formula, space group, system, functional, remark, result, measured
orthorhombic CuGeO₃, -, "copper-site magnesium (Mg_{Cu}), dopant: Mg, 25%", HSE06+D3(BJ), not the ground state, computed widest gap near the Fermi level 3.518 eV; computed gap between filled and empty levels 3.518 eV; net spin moment of the cell 3 μB; largest spin moment on one atom 0.780 μB, "undoped CuGeO3 (orthorhombic chain germanate, Pmma): band gap = 3.5 eV (optical absorption)"
ZnIn₂GeN₄, "I4̄2m, no. 121", -, HSE06, -, computed widest gap near the Fermi level 1.578 eV; computed gap between filled and empty levels 1.578 eV, -
rhombohedral BiFeO3, R3c, -, HISS, -, computed widest gap near the Fermi level 4.258 eV; computed gap between filled and empty levels 4.258 eV; largest spin moment on one atom 4.145 μB, "ordered moment = 3.75 μB (R3c, for Fe)"
AcFePb₂O₆, "R3, no. 146", -, PBEsol, -, computed widest gap near the Fermi level 0.227 eV; computed gap between filled and empty levels 0.227 eV, -
MgCd3Zn2O6, Cm, "In substituting for Cd (site 1 of 3), 1 in 6", mBEEF, -, computed widest gap near the Fermi level 0.731 eV; computed gap between filled and empty levels 0.000 eV, -
Sr₂CdO₃, "Immm, no. 71", -, optB86b-vdW, -, computed widest gap near the Fermi level 1.901 eV; computed gap between filled and empty levels 1.901 eV, -
SrAgBiSe₃, "P2₁/m, no. 11", "bismuth-site tin (Sn_{Bi}), substituted fraction x = 1/4", r2SCAN, -, computed widest gap near the Fermi level 0.866 eV; computed gap between filled and empty levels 0.000 eV, -
ordered Ga₀.₄Al₀.₆N, "I4̄m2, no. 119", -, HSE06, -, computed widest gap near the Fermi level 4.274 eV; computed gap between filled and empty levels 4.274 eV, "Ga0.4Al0.6N (alloy, wurtzite, P63mc): band gap = 4.72 eV (film, 295 K, optical transmission)"
MgZn3Si2O8, Imm2, "Li substituting for Mg, 1 in 4", DD-r2SCANH, -, computed widest gap near the Fermi level 4.671 eV; computed gap between filled and empty levels 0.743 eV; net spin moment of the cell 1 μB; largest spin moment on one atom 0.142 μB, -
ZrGe₂N₄, "R3m, no. 160", -, DD-RSH-CAM, -, computed widest gap near the Fermi level 2.015 eV; computed gap between filled and empty levels 2.015 eV, -
AlB₂PAs₂, "Imm2, no. 44", -, HSE06, -, computed widest gap near the Fermi level 1.297 eV; computed gap between filled and empty levels 1.297 eV, -
Ba₃SiO₅, "I4/mcm, no. 140", "silicon-site iridium (Ir_{Si}), substituted fraction x = 1/4", HISS, -, computed widest gap near the Fermi level 2.593 eV; computed gap between filled and empty levels 2.593 eV; net spin moment of the cell 1 μB; largest spin moment on one atom 0.459 μB, -